1. Co6Pb3Si3Ti [P3m1]: r2SCAN theoretical bandgap 0.00 eV
2. MoNi4 [I4/m], +0.5% biaxial strain in the (001) plane: PBE unit-cell edge length a 5.760 Å, c lattice constant 3.536 Å, mass density 9.362 g/cm^3, nearest-neighbor distance averaged over all atoms 2.536 Å, shortest Ni–neighbor distance in the first coordination shell 2.535 Å, maximum distance from Ni to its first-shell neighbors 2.580 Å [experiment: unstrained MoNi4 (D1a, I4/m): a = 5.73, c = 3.57 Å]
3. In2LiRh [Fm-3m]: LDA mean density of states in a window of roughly ±0.2 eV centred on E_F 0.393 states/eV per atom, average band velocity magnitude at E_F 8.577 10⁵ m/s
4. 2H-WSe2 [P63/mmc], -0.75% biaxial strain in the (0001) plane: GFN1-xTB (tight binding) mean atomic volume 18.6 Å³ per atom [experiment: unstrained WSe2 (P63/mmc): volume 20.15 Å³/atom (diffraction)]
5. ordered Ge0.75Si0.25O2 [C2/m], +0.75% uniaxial strain along [100]: PBEsol electron effective mass 0.29 m₀
6. ordered TiSi0.5Ge0.5 [Pmmm], +0.5% biaxial strain in the (001) plane: PET-OMat-S (machine-learned potential) E_strain 0.598 meV per atom, mean in-plane stress σ_∥ (positive = tensile) 1.247 GPa
7. ordered Ga2P0.5Sb0.5Bi [I-42m], at 0.5 GPa: PBE+D3 theoretical bandgap 0.00 eV
8. wurtzite BP [P63mc]: PBE mean atomic volume 11.8 Å³ per atom [experiment: BP (F-43m): volume 11.68 Å³/atom (diffraction)]
9. Ag2Au3In2Sn3 [C2/m]: PET-OMat-S (machine-learned potential) mean atomic volume 24.1 Å³ per atom
10. ordered Si0.5Ge0.3Sn0.2 [R3m], at 2 GPa: PET-OMAD-S (machine-learned potential) mean atomic volume 22.6 Å³ per atom
11. tetragonal perovskite O3PbTi, -1.6% uniaxial strain along [110]: r2SCAN theoretical lowest direct band-gap energy E_dir 3.230 eV
12. ZrSi2O6 [C222], +1.5% shear strain between [001] and [100]: PBE (remark: doubtful) hole eff. mass (directional harmonic avg.) 2.012 m₀
13. CsCl-type AlPd, at 10 GPa: r2SCAN mean atomic volume 13.5 Å³ per atom
14. CaCs2O12V4 [P4/mmm]: SevenNet-0 (machine-learned potential) mean atomic volume 18.6 Å³ per atom
15. Hf2ZrTi3N6 [Cm], +2% biaxial strain in the (001) plane: rev-vdW-DF2 mean density of states in a window of roughly ±0.4 eV centred on E_F 0.381 states/eV per atom, E_strain 12.88 meV per atom, mean in-plane stress σ_∥ (positive = tensile) 9.379 GPa
16. Mo3S4Se4Ta [P3m1]: PBE+D3(BJ) mean atomic volume 18.9 Å³ per atom
17. Pt3Si4Zr [Pm], +3% biaxial strain in the (001) plane: SevenNet-l3i5 (machine-learned potential) mean atomic volume 16.7 Å³ per atom
18. cubic K3Bi [Fm-3m], +2% uniaxial strain along [110]: LDA lowest zone-centre optic mode frequency (negative when imaginary) 56.82 cm-1
19. Ni3Pd [P-3m1]: EAM (force field) Hill shear modulus 55.31 GPa, modulus of elasticity (Hill average) 146.6 GPa, elastic constant C11 242.3 GPa, elastic constant C12 124.5 GPa, elastic constant C13 78.19 GPa, elastic constant C33 220.8 GPa
20. O2Ti [P4_2/nmc], on the lattice of ZrO2: PBE lowest zone-centre optic mode frequency (negative when imaginary) -177.5 cm-1, direction-averaged optical dielectric constant 8.889, n_avg (long-wavelength limit, mean over directions) 2.981 [experiment: unstrained O2Ti (P42/mnm): electronic permittivity 6.34 (average over crystal directions); unstrained O2Ti (orthorhombic): refractive index 2.586 (293 K)]
21. zinc blende Si0.5Ge0.5, +1.5% biaxial strain in the (001) plane, other dimensions held: SevenNet-0 (machine-learned potential) (remark: without LO-TO splitting) highest-frequency Γ mode without LO–TO splitting 326 cm-1 [experiment: Si0.5Ge0.5 (diamond-type random alloy, Fd-3m): highest zone-centre phonon 490 cm⁻¹ (film, 300 K, Raman scattering)]
22. ordered Ba0.25Sr0.75F2 [R-3m], +1% biaxial strain in the (0001) plane: PET-MAD-S 1.6+D3(BJ) (machine-learned potential) mean atomic volume 17.1 Å³ per atom
23. Hf2Ti3N5 [C2/m], +2% biaxial strain in the (001) plane: SCAN (remark: doubtful: the average over energy may be far from the value at the Fermi level itself, and can even change the other way) mean density of states in a window of roughly ±0.2 eV centred on E_F 0.405 states/eV per atom
24. rhombohedral Sb [R-3m], -0.75% uniaxial strain along [1-100]: r2SCAN E_strain 0.388 meV per atom, uniaxial tensile stress (negative in compression) -0.488 GPa
25. γ-CuTi-type AgTi, -1.5% uniaxial strain along [100]: LDA mean atomic volume 15.9 Å³ per atom [experiment: unstrained AgTi (P4/mmm): volume 17.17 Å³/atom (diffraction)]
26. ordered HgS0.5Te0.5 [P3m1], at 1.5 GPa: WC theoretical bandgap 0.00 eV
27. AgAl4CuNi2 [P4/mmm]: PW91 (remark: doubtful: it includes the strain energy of another functional's geometry) ΔE_f -0.32 eV atom⁻¹
28. ordered In0.5Al0.5P0.5Sb0.5 [R3m]: PBE mean atomic volume 27.9 Å³ per atom
29. ScAsSe2Te [R3m], on the lattice of ScSbSe2Te: optB88-vdW theoretical bandgap 0.55 eV
30. Ga2SeS, sheet: r2SCAN theoretical bandgap 2.47 eV
31. AlCoFeNi [P4mm]: PBE net magnetization 1.10 Bohr magnetons per atom
32. GaNi6Si2 [P-62m]: PW91 mean atomic volume 11.4 Å³ per atom